Computed values

Compound & Space group & System & Theory & Result & experimental value \\
\hline
Zn$_3$AuSr$_4$ & Pmm2, No. 25 & (001) biaxial strain, ε = -2% & HISS+SOC & theoretical band gap 0.00 eV & - \\
Mg$_3$Sr$_2$BaO$_6$ & C2, No. 5 & +3% shear, axes [100] and [010] & r²SCAN & hole mass (harmonic mean over directions) 2.905 m_e; energy relative to the unstrained cell 1.875 meV/atom; shear stress 1.264 GPa & - \\
Rb$_2$SiSb$_2$ & Ibam, No. 72 & (010) biaxial strain, ε = +0.5% & r²SCAN+D3(BJ)-ATM & theoretical smallest direct gap 1.018 eV & - \\
RuScSr$_2$O$_6$ & P4/mmm, No. 123 & ordering with P4/mmm symmetry, 67% of pairs unlike & HSE06 & theoretical band gap 0.00 eV & - \\
CsCrSb2S7 & C2 & - & PBEsol & mean electron effective mass 0.30 electron masses & - \\
NiV$_6$P & P3, No. 143 & - & PBEsol & volume 12.1 Å³ per atom & - \\
ordered MoS0.5Se0.5Te & P3m1, trigonal & - & rev-vdW-DF2 & volume 22.1 Å³ per atom & - \\
MgO & Pm$\bar{3}$m, No. 221 & under 4 GPa & WC & volume 9.0 Å³ per atom & MgO (Fm-3m) at ambient pressure: volume 9.35 Å³/atom (300 K, diffraction) \\